crystal, symmetry, theory, mean atomic volume [Å³ per atom], measured
Sn₃Si₅C₄, Pm, PBE, 16, -
LuPd₃ intermetallic, Pm3̄m, PBEsol, 16, volume = 16.35 Å³/atom (diffraction)
AlBN₂, Pmc2₁, MACE-MPA-0 (machine-learned potential), 8, -
InAlSb2, P-4m2, PBEsol, 32, -